Calculated properties

As measured, CoPt (P4/mmm) has an ordered moment of 1.7 μB (for Co, on a powder). According to GGA-PBEsol, fct CoPt has a density of electronic states g(E) within roughly 0.4 eV on either side of the Fermi level of 1.168 states/eV per atom, a near-E_F spin polarization of -54.14 % and a maximum local spin moment of 1.883 μ_B.
At the GGA-PBEsol level, a Te substitutional on S (Te_S) (site 2 of 3) in V₅S₈ (pentavanadium octasulfide) in #12 (substitution level 1/16) (remark: doubtful: the moment doesn't fit the electron count, so bands are partly filled on this k-mesh) shows a density of electronic states g(E) within roughly 0.4 eV on either side of the Fermi level of 0.617 states/eV per atom, a near-E_F spin polarization of 13.83 %, a net μ_spin per cell of 2.764 μ_B and a maximum local spin moment of 1.284 μ_B.
At the HSE level, Hf substituting for Y in Y3AuAl3Ge2 in P31m (1 in 9) shows a ΔE_sub of 1.24 eV.
At the r²SCAN level, Ca₈Mg₃Zn₃ in #38 shows a density of electronic states g(E) within roughly 0.4 eV on either side of the Fermi level of 0.688 states/eV per atom and an energy of mixing ΔE_mix (reference states: Ca₄Mg₃ and Ca₄Zn₃, both in space group I4/mmm) of -9.478 meV/atom.
At the HSE level, Ni substituting for Cu in CuBC4N4 in P-43m (1 in 4) shows a theoretical maximum gap around the Fermi energy of 1.746 eV, a theoretical energy gap between occupied and unoccupied states of 1.147 eV, a net μ_spin per cell of 1 μ_B and a maximum local spin moment of 1.056 μ_B.
At the r²SCAN level, the (010) face of Sr₂Pb in #62 (10.9 Å slab) (remark: doubtful) shows a work function φ of 2.80 eV.
At the HSE level, the (110) surface of RhCo4 in I4/mmm (5.4 Å film) (remark: doubtful: it includes the strain energy of another functional's geometry) shows a surface energy γ of 1.79 J/m^2.
According to HSE, the (110) surface of Mg4La2PtAg in Amm2 (5.8 Å film) has a work function φ of 3.40 eV.
According to r2SCAN+D3(BJ), BiSb₃Se₄Cl₄ in #8 has an average ε_∞ of 6.572 and a n_∞ (orientational average) of 2.564.
At the HISS level, the (010) surface of Al5NAs4 in Cm (7.7 Å film) shows an ionization potential of 6.06 eV.
According to HSE06+D3(BJ), Cu₂TiTe₃ in #11 (remark: doubtful: it includes the strain energy of another functional's geometry) has an enthalpy of formation of -0.44 eV/atom.
At the r2SCAN+SOC level, the (11-20) face of SrAu₃ in #166 (11.7 Å slab) (remark: doubtful: it includes the strain energy of another functional's geometry) shows a surface energy γ of 0.84 J/m^2.
According to HSE, a neutral Te-on-Se antisite in K3NbSe2Te2 in Fmm2 (32-atom cell) has a theoretical maximum gap around the Fermi energy of 1.903 eV and a theoretical energy gap between occupied and unoccupied states of 1.903 eV.
According to HSE, the (11-20) face of LaAu₂AgAl₂ in #164 (11.0 Å slab) has a theoretical bandgap of 0.00 eV.
According to HISS, PtNi₂Al₃ in #164 has a density of electronic states g(E) within roughly 0.4 eV on either side of the Fermi level of 0.277 states/eV per atom.
According to r²SCAN, a neutral Ba vacancy defect (VBa) in Ba₂TiMoO₆ in #139 (30-atom supercell) has a density of electronic states g(E) within roughly 0.4 eV on either side of the Fermi level of 0.303 states/eV per atom.